CdRbSbCl₆ [P312, #149] by DFT (PBEsol) => volume 32 Å³ per atom
ZrSn4S7Se3 [P3m1] by SOGGA => electron effective mass 0.49 electron masses
wurtzite-stannite CdCu₂GeS₄, +1.6% [001] uniaxial strain by PET-OMAD-S (machine-learned potential) => energy relative to the unstrained cell 1.654 meV/atom, uniaxial stress, positive in tension 1.726 GPa
GaInS₃ [P6₁, #169] by B1WC => computed band gap 3.2 eV; vs measured: band gap = 2.73 eV (imaging spectroscopic ellipsometry)